r2SCAN+D3(BJ)-ATM predicts that B6As3PSb2 [P1] has a calculated band gap of 0.91 eV.
LDA gives CdZnMgSeTe2 [C2] (remark: doubtful: it includes the strain energy of another functional's geometry) an energy of mixing from MgZn2SeTe2 and MgCd2SeTe2 in the Imm2 structure of -0.379 meV/atom.
r²SCAN gives Na3TeF [Pm-3m] (+1.2% uniaxial strain along [111]) (remark: without LO-TO splitting) a highest zone-center phonon of 239 cm-1.
HSE06 gives ordered Cs1.5K0.5Pb2O3 [R3] an electron effective mass of 0.42 m_e.
MS2 predicts that HfRu3B [Pm-3m] has a volume of 13.6 Å³/atom.
HSE06 predicts that calcium phosphide [P-3m1] has a calculated smallest direct gap of 2.477 eV.
LAK predicts that Mg2Si [Fm-3m] (+2% biaxial strain in the (111) plane, other dimensions held) has a calculated band gap of 0.68 eV. When unstrained Mg2Si (antifluorite, Fm-3m) is measured, the band gap is 0.77 eV (0 K).
rev-vdW-DF2 gives HfMoC [Fmmm] a density of states within about 0.2 eV of the Fermi level of 0.523 states/eV per atom.
PBEsol predicts that SnCdLi2Te4 [I-4] has a volume of 32.3 Å³/atom.
HSE06 gives Mo3WN2 [Pmm2] (+1% uniaxial strain along [001]) a calculated band gap of 0.00 eV.
PBEsol predicts that YInH6 [R-3m] has a formation energy of 0.05 eV/atom.
r²SCAN predicts that rutile magnesium fluoride [P42/mnm] has a volume of 10.7 Å³/atom. Experiment gives it a volume of 10.88 Å³/atom (diffraction).
HLE17 predicts that MnGeO3 [Pmma] (remark: not the ground state) has a calculated band gap of 0.41 eV.
PBEsol gives ordered In0.25Ga0.5Al0.25Sb [I-4] a formation energy of -0.10 eV/atom.
r2SCAN+D4 gives K3Au3P2 [R-3m] (remark: without LO-TO splitting) a highest zone-center phonon of 346 cm-1.
GAM gives TiTaCu [P4/nmm] (at 9 GPa) (remark: without LO-TO splitting) a highest zone-center phonon of 278 cm-1.
BLYP predicts that Cu2PdLa [R3m] has a density of states within about 0.2 eV of the Fermi level of 0.499 states/eV per atom and a mean Fermi velocity of 4.428 10⁵ m/s.
Stillinger-Weber (force field) gives Zn2Hg3CdS6 [P3m1] a shear modulus (Hill average) of 30.38 GPa, a Young's modulus (Hill average) of 80.87 GPa, an elastic constant C11 of 124.0 GPa, an elastic constant C12 of 58.86 GPa, an elastic constant C13 of 56.03 GPa and an elastic constant C33 of 128.4 GPa.
evGW0@r2SCAN gives CaCsCO3F [P-6m2] a calculated smallest direct gap of 7.202 eV.
PBEsol gives Zn2AgCuRb2Se4 [C2/m] a volume of 25.9 Å³/atom.
vdW-DF-cx gives In7P2As4Sb [R3m] (remark: doubtful: it includes the strain energy of another functional's geometry) a formation energy of -0.15 eV/atom.
r²SCAN predicts that TaNbN [P4/nmm] has a volume of 13.1 Å³/atom.
MACE-MPA-0 (machine-learned potential) predicts that PdNiBi [P-62m] has a volume of 18.2 Å³/atom.
r²SCAN gives Sc3C [R-3c] a density of states within about 0.2 eV of the Fermi level of 1.314 states/eV per atom.
rVV10 predicts that Hf2TaSe3Te3 [P3m1] (-4.5% biaxial strain in the (0001) plane) has an energy relative to the unstrained cell of 39.69 meV/atom and a mean in-plane stress, positive in tension of -5.368 GPa.
HSE06 gives CoGaK2O4 [Pm] a highest zone-centre vibration of the computed cell of 690.0 cm⁻¹ and a largest spin moment on one atom of 1.802 μB.
LDA predicts that Sc3S [Cmcm] has a volume of 18.5 Å³/atom.
PBEsol+DMFT gives GaPtCr4S8 [F-43m] a largest lasting moment of a d shell in the paramagnet of 3.105 μB and a largest instantaneous moment of a d shell of 3.344 μB.
PBEsol gives Hg2CdSe2Te [Imm2] a bulk modulus of 48 GPa.
r²SCAN predicts that Sc4La3BiO12 [P1] (-2% biaxial strain in the (001) plane) has a static dielectric constant of 40.6.
r²SCAN predicts that AuMo4C2As [P-6m2] has a calculated band gap of 0.00 eV.
HSE06 predicts that CuCo3Nb2 [R-3m] (remark: doubtful: the cells may be in different spin or electronic states, so their differences needn't come from the stated change) has a density of states within about 0.2 eV of the Fermi level of 0.575 states/eV per atom.